With rVV10, we obtain for a freestanding sheet of BiSb$_5$Se$_6$Te$_3$ [Cm, #8] (2 ML) an ionization energy of 5.46 eV.
With HSE06, we obtain for a neutral Al vacancy (site 3 of 3) in Ga3Al3P4As2 [P3m1] (48-atom cell) (remark: doubtful: the moment doesn't fit the electron count, so bands are partly filled on this k-mesh) a theoretical widest gap near the Fermi level of 0.914 eV, a theoretical gap between filled and empty levels of 0.000 eV, a net spin moment of the cell of 1.5 μB and a largest spin moment on one atom of 0.316 μB.
With vdW-DF2, we obtain for the (100) surface plane of LaZnNiGe$_2$ [I$\bar{4}$m2, #119] (d$_{slab}$ = 4.1 Å) a density of states within about 0.2 eV of the Fermi level of 0.453 states/eV per atom.
With vdW-DF-C09, we obtain for In$_3$VO$_4$ [Imm2, #44] a volume of 17.9 Å³/atom.
In the lab, PuP (Fm-3m) shows a volume of 22.71 Å³/atom (diffraction). Calculations on rock-salt PuP with LDA yield a volume of 21.0 Å³/atom.
Calculations on the (11$\bar{2}$0) surface plane of Y$_3$AsS$_2$ [P$\bar{3}$m1, #164] (d$_{slab}$ = 3.9 Å) with LDA yield a work function of 3.17 eV.
With PBEsol, we obtain for a (010)-oriented film of YbF$_3$ (thickness ~10 Å, H replacing the outermost F atoms) a height between the outermost atoms of 9.366 Å and a distance from a replaced site to the nearest atom of the rest of the film of 2.255 Å.
Calculations on the (100) surface plane of Nb$_2$Rh$_5$Pt$_5$ [C2/m, #12] (d$_{slab}$ = 5.2 Å) with PBEsol yield a density of states within about 0.2 eV of the Fermi level of 0.986 states/eV per atom.